DFT results

## BNTi2 (Cmcm, No. 63)
r2SCAN+rVV10 results
magnetic moment: 0.00 μB per atom

## MnP-type VAs (Pnma)
DFT (PBEsol) results
computed band gap: 0.00 eV
observed: band gap = 0 eV (metallic, no gap)

## Cu7Zn9 (Pm-3m), (321) surface
DFT-LDA results
surface energy: 1.56 J/m²

## B2 CoSc
r2SCAN meta-GGA results
density: 5.58 g/cm³
energy above competing phases: -77 meV/atom
cohesive energy: 4.67 eV/atom
states at Fermi level: 0.28 per eV per atom

## Al2As3In (Cc, No. 9)
r2SCAN+rVV10, quasi-harmonic to first order results
mean linear thermal expansion from 300 to 1000 K by r2SCAN: 5.1 10⁻⁶/K
thermal pressure coefficient at 300 K by r2SCAN: 0.95 MPa/K
mean Grüneisen parameter at 300 K by r2SCAN: 0.62
mean linear thermal expansion at 300 K by r2SCAN: 4.5 10⁻⁶/K
thermal expansion along a at 300 K by r2SCAN: 4.7 10⁻⁶/K
thermal expansion along b at 300 K by r2SCAN: 4.3 10⁻⁶/K

## Ca5N5P (Pbcm, No. 57)
a photodiode's simulation (drift-diffusion, with HSE06's gap and AMSET on r2SCAN's bands) results
photodiode bandwidth: 1.66 GHz
bandwidth-efficiency product: 1.66 GHz
saturation current density: 291.5 A/cm²
quantum efficiency at 355 nm: 100 %

## In2SeTe2 (Cc, No. 9)
r2SCAN+rVV10 results
bulk modulus: 24 GPa

## P4Se5 (P2_1, No. 4)
DD-RSH-CAM with spin-orbit coupling results
computed excess of the least direct gap over the band gap by DD-RSH-CAM: 0.03 eV

## ordered Mg0.2Zn0.8S (P3m1, No. 156)
r2SCAN+rVV10 results
volume: 20.0 Å³ per atom

## Ni7Ta3 (C2/m, No. 12)
Meep, on r2SCAN+rVV10 results
wire-grid extinction ratio at 193 nm: 15.6 dB
wire-grid transmittance at 193 nm: 32 %

## Tm2Fe17C3 (R-3m)
r2SCAN meta-GGA results
bulk modulus: 156 GPa

## Ag3ClSe4 (C2, No. 5)
HSEsol results
computed band gap: 0.00 eV